* ordered Sc0.25Al0.75N (space group Pmn2_1): PBEsol band gap temperature coefficient near 300 K at fixed lattice -0.521 meV/K, PBEsol high-frequency dielectric constant 5.20, ε_static at the PBEsol level 10.3, PBEsol mean polar optical phonon energy 98 meV [experimental value: Sc0.25Al0.75N (wurtzite, P63mc): static permittivity = 12.5 (film, along c, impedance spectroscopy)]